{"compound": "monoclinic CNTiV", "space_group": "Cm, No. 8", "method": "DFT (PBEsol)", "formation energy [eV per atom]": -1.20}
{"compound": "B1 zinc oxide", "experimental value": "ZnO (wurtzite, P63mc): band gap = 3.2 eV", "method": "GW (G0W0@PBE)", "theoretical smallest direct gap [eV]": 3.397}
{"compound": "hexagonal NaSb", "space_group": "P6_3/mmc, No. 194", "system": "relaxed from the NiAs structure type", "experimental value": "NaSb (monoclinic, P21/c): density = 4.03 g/cm³ (calculated from crystal structure)", "method": "DFT (PBEsol)", "density [g/cm³]": 4.326, "mean distance to the nearest neighbour [Å]": 2.927, "lattice constant a [Å]": 4.837, "lattice constant c [Å]": 5.486, "shortest distance from Na to another atom [Å]": 2.743}
{"compound": "Re2S3Se", "system": "nanosheet, lattice parameters set to W2S3Se values", "method": "DFT-LDA", "remark": "doubtful", "work function [eV]": 5.06}
{"compound": "27R-SiC", "space_group": "R3m", "system": "+1% biaxial strain in the (0001) plane, other dimensions held", "experimental value": "unstrained SiC (phase not stated): hole mass = 1 m_e (mean value)", "method": "DFT (PBEsol)", "hole mass (harmonic mean over directions) [m_e]": 0.615, "energy relative to the unstrained cell [meV/atom]": 3.792, "mean in-plane stress, positive in tension [GPa]": 5.828}
{"compound": "rhombohedral CdMnO2", "space_group": "R-3m, No. 166", "system": "5 GPa", "method": "DFT-LDA", "remark": "doubtful", "density of states within about 0.2 eV of the Fermi level [states/eV per atom]": 0.179, "spin polarisation near the Fermi level [%]": 82.86}
{"compound": "cubic CuIn2O4", "space_group": "Fd-3m, No. 227", "method": "DFT (r2SCAN)", "net magnetic moment [μB per atom]": 0.14}
{"compound": "tetragonal O6PbSrTi2", "space_group": "P4/mmm, No. 123", "system": "under biaxial strain of -2% in the (001) plane", "method": "DFT (PBE)", "volume [Å³ per atom]": 12.0}
{"compound": "tetragonal MnO4Sr2", "space_group": "I4/mmm, No. 139", "system": "ε_[110] = -2%, uniaxial", "method": "DFT (PBEsol)", "net magnetic moment [μB per atom]": 0.00}
{"compound": "trigonal Ta2N (ditantalum nitride)", "space_group": "P-3m1, No. 164", "method": "DFT-LDA", "density of states within about 0.2 eV of the Fermi level [states/eV per atom]": 0.354, "mean Fermi velocity [10⁵ m/s]": 6.948}
{"compound": "WSSe", "space_group": "P3m1", "experimental value": "WSSe (P3m1): optical gap = 1.9 eV (film, 1 layer, 0 K, photoluminescence)", "method": "PBE0@PBE", "theoretical band gap [eV]": 1.90}
{"compound": "CsCl-type cobalt aluminide", "method": "DFT (PBEsol)", "density of states within about 0.2 eV of the Fermi level [states/eV per atom]": 0.424, "mean Fermi velocity [10⁵ m/s]": 3.223, "Drude plasma energy (mean over directions) [eV]": 4.006, "resistivity times mean free path, ρλ (mean over directions) [10⁻¹⁶ Ω m²]": 17.18, "Drude plasma energy (in the basal plane) [eV]": 4.066, "Drude plasma energy (along c) [eV]": 4.076}
{"compound": "trigonal Fe5MnSe6", "space_group": "P-3m1, No. 164", "system": "under biaxial strain of +2.4% in the (0001) plane", "method": "HSEsol", "theoretical band gap [eV]": 0.00}
{"compound": "cubic niobium carbide", "system": "+2.25% biaxial strain in (001), no Poisson relaxation", "method": "MEAM (force field)", "lowest optical phonon at the zone centre (negative if imaginary) [cm⁻¹]": 505.4}
{"compound": "rock-salt TiN", "space_group": "Fm-3m", "system": "+3% biaxial strain in the (110) plane", "experimental value": "unstrained TiN (Fm-3m): volume = 9.51 Å³/atom (diffraction)", "method": "MACE-MPA-0 (machine-learned potential)", "volume [Å³ per atom]": 9.9}
{"compound": "rhombohedral CsFLaN", "space_group": "R3m, No. 160", "system": "ε_[11-20] = +1.5%, uniaxial", "method": "CHGNet 0.3.0 (machine-learned potential)", "energy relative to the unstrained cell [meV/atom]": 1.070, "uniaxial stress, positive in tension [GPa]": 0.913}